Simulation summary

When La2YScO6 (P21/c) (+1.6% biaxial strain in the (001) plane, other dimensions held) is calculated with HSE06, the mean distance to the nearest neighbour is 2.208 Å, the shortest distance from Y to its first shell of neighbours is 2.259 Å and the longest distance from Y to its first shell of neighbours is 2.277 Å. When PbI$_2$ (No. 62) is calculated with r2SCAN, the bulk modulus is 11 GPa. As measured, PbI2 (CdI2 type, P-3m1) has a bulk modulus of 15.44 GPa (298 K, adiabatic, Hill average of single-crystal elastic constants, Brillouin scattering). We ran r2SCAN on Zn2PbS3 (P-3m1) and found that its computed band gap is 0.30 eV. We ran rev-vdW-DF2 on ordered WSe$_{0.25}$Te$_{1.75}$ (No. 6) (+0.8% [100] uniaxial strain) and found that its volume is 25.0 Å³ per atom. When CuV$_3$O$_8$ (No. 12) is calculated with WC, the density of states within about 0.4 eV of the Fermi level is 0.392 states/eV per atom and the largest spin moment on one atom is 0.481 μB. When CdMnS2 (Cm) (+1% biaxial strain in the (100) plane) is calculated with PBEsol, the volume is 22.5 Å³ per atom. When C$_2$H$_6$N$_{10}$O$_2$ (No. 2) (under 1.5 GPa pressure) is calculated with LDA (remark: doubtful), the electron effective mass is 3.54 electron masses. We ran PBEsol on Cr$_5$Ni$_3$ (No. 65) and found that its density of states within about 0.2 eV of the Fermi level is 1.016 states/eV per atom, its shear modulus (Hill average) is 97.31 GPa, its Young's modulus (Hill average) is 260.2 GPa, its Poisson's ratio (Hill average) is 0.337, its longitudinal speed of sound in a polycrystal is 6.879 km/s and its transverse speed of sound in a polycrystal is 3.410 km/s. When Mo$_4$Rh$_8$Co$_3$Ni (No. 8) is calculated with HSE06, the magnetic moment is 0.42 μB per atom. We ran MS-PBEl on Ta$_2$Cu$_3$ (No. 129) and found that its reflectance at 589 nm is 53.39 %, its refractive index at 589 nm is 2.358, its extinction coefficient at 589 nm is 2.993, its refractive index at 193 nm is 1.423 and its extinction coefficient at 193 nm is 2.274. We ran rMS-RPBEl on Mg$_2$Ag$_3$PdAl$_4$ (No. 1) (under uniaxial strain of +2.4% in the [100] direction, other dimensions fixed) and found that its density of states within about 0.2 eV of the Fermi level is 0.290 states/eV per atom. We ran PET-MAD-S 1.6 (machine-learned potential) on pyrite IrSe$_2$ and found that its volume is 18.5 Å³ per atom. When IrSe2 (Pnma) is measured, the volume is 19.35 Å³/atom (diffraction). When CdCoO2 (P4/nmm) is calculated with LDA (remark: not the ground state), the formation energy is -0.89 eV per atom. We ran PBEsol on InAlBAs3 (P3m1) (P3m1 ordering, 50% unlike pairs) and found that its volume is 21.2 Å³ per atom. When InYAl$_2$N$_4$ (No. 156) (-1.5% equibiaxial strain in (0001)) is calculated with PBEsol, the strain normal to the (0001) plane is 1.194 %. We ran PBEsol on Co$_2$Pt (No. 164) and found that its density of states within about 0.2 eV of the Fermi level is 0.833 states/eV per atom, its mean Fermi velocity is 4.095 10⁵ m/s, its spin polarisation near the Fermi level is -59.22 % and its largest spin moment on one atom is 1.753 μB. We ran PET-OMat-S (machine-learned potential) on ordered Hf$_{0.75}$Ti$_{0.25}$Fe$_2$ (No. 160) (-0.75% equibiaxial strain in (10-10)) and found that its energy relative to the unstrained cell is 1.106 meV/atom and its mean in-plane stress, positive in tension is -1.703 GPa. When Cu$_4$Zn$_2$SiGeS$_8$ (No. 38) is calculated with PBEsol, the formation energy is -0.54 eV per atom. We ran HSE06 on In$_4$GaSb$_2$As$_3$ (No. 8) (+1% equibiaxial strain in (100)) and found that its computed smallest direct gap is 0.154 eV. We ran r2SCAN on AgGaO2 (Pna21) (+1.8% shear strain between [001] and [010]) and found that its onset of strong absorption (10 per μm) is 3.269 eV, its reflectance at 589 nm is 13.11 %, its refractive index at 589 nm is 2.098, its extinction coefficient at 589 nm is 0.249, its refractive index at 193 nm is 1.936 and its extinction coefficient at 193 nm is 0.703. When Rh$_4$CuZnGa$_2$ (No. 107) is calculated with r2SCAN, the volume is 13.3 Å³ per atom. We ran r2SCAN on Ca$_3$Y (No. 65) and found that its density of states within about 0.2 eV of the Fermi level is 1.677 states/eV per atom, its mean Fermi velocity is 1.891 10⁵ m/s and its energy relative to the P4/nmm structure is 55.23 meV/atom. We ran PBEsol on SrPdAl2 (P21/m) (remark: doubtful: it relaxed to a cell whose proportions differ from the given one's by over 8%) and found that its bulk modulus is 57 GPa. When D022 NbPd$_3$ is calculated with PBEsol, the volume is 15.0 Å³ per atom. In experiments on NbPd3 (I4/mmm), the volume is 15.01 Å³/atom (diffraction).